DFT results

ScMn2Al5 in I4/mmm, (1 0 0) surface, 3.9 Å slab
functional: DFT (PBEsol)
WF: 4.14 eV

MgZr3Pt2PdAl2 in Amm2, (010) surface, 12.4 Å film
functional: HSE06 hybrid DFT
WF: 3.89 eV

AgSn in I4/m, (101) surface, 8.9 Å film
functional: HSE12s
WF: 4.31 eV

FeCo4Pt, (10-10) film, about 10 Å thick, with Mn for the outermost Co
functional: HSE06 hybrid DFT
WF: 3.67 eV

orthorhombic MnCoGe, (0 0 1) surface, 10.5 Å slab
functional: HSE06 hybrid DFT
remark: doubtful
WF: 4.49 eV

Ba2CaCu2ZnO6 in P4/mmm, (101) surface, 3.7 Å film
functional: HSE12s
WF: 3.74 eV

TiNb2Si2 in P4/mbm, (1 0 1) surface, 9.2 Å slab
functional: HSE06 hybrid DFT
WF: 3.73 eV

EuIn4, (110) film, about 9 Å thick, with Mg for the outermost In
functional: HSE06 hybrid DFT
WF: 3.23 eV

K2PdNiH6 in P-3m1, (11-20) surface, 8.4 Å slab
functional: GAM
remark: doubtful
WF: 2.47 eV

diyttrium carbide in P-3m1, (11-20) surface, 5.3 Å slab
functional: r2SCAN+SOC
WF: 2.96 eV
measured: Y2C (R-3m): work function 2.9 eV (polycrystal, photoelectron spectroscopy)

FeRh5Ga4 in P4/mmm, (110) surface, 4.2 Å film
functional: BEEF-vdW
WF: 4.93 eV

SrPtAs in P-6m2, (11-20) surface, 8.5 Å slab
functional: HSEsol
WF: 3.69 eV

Mg5La2Y in I4/mmm, (1 1 0) surface, 5.2 Å slab
functional: r2SCAN meta-GGA
WF: 3.40 eV

Y3Ni2Si2 in Immm, (1 0 0) surface, 10.0 Å slab
functional: HSE06 hybrid DFT
WF: 3.62 eV

Ag2In in Pnma, (0 0 1) surface, 13.2 Å slab
functional: HISS
WF: 4.20 eV

TiIr4Al5 in P4/mmm, (1 1 0) surface, 8.3 Å slab
functional: rev-vdW-DF2
WF: 5.12 eV

FeNiCu2 in P4mm, (1 1 0) surface, 3.5 Å slab
functional: r2SCAN meta-GGA
WF: 4.56 eV

CaCu9Cd2, slab cut parallel to the (100) plane, thickness ≈ 8 Å, Ag substituted for the outermost Cd
functional: r2SCAN meta-GGA
WF: 4.45 eV

LaCuNiGe2 in P4/nmm, (1 0 0) surface, 8.4 Å slab
functional: r2SCAN+rVV10
WF: 4.04 eV

MoRh2Al in P4/mmm, (1 1 0) surface, 4.0 Å slab
functional: vdW-DF-cx
WF: 4.84 eV

Ni3Sb in I4/mmm, (1 0 0) surface, 7.3 Å slab
functional: r2SCAN meta-GGA
WF: 4.66 eV

BaSrZn2Sn2 in P-3m1, (11-20) surface, 6.9 Å slab
functional: DFT (PBEsol)
WF: 3.63 eV

MnRu5Ga4 in P4/mmm, (1 1 0) surface, 8.4 Å slab
functional: r2SCAN+rVV10
remark: doubtful
WF: 4.77 eV

SrPdAuSi2 in I-4m2, (1 0 0) surface, 8.7 Å slab
functional: r2SCAN+rVV10
WF: 4.00 eV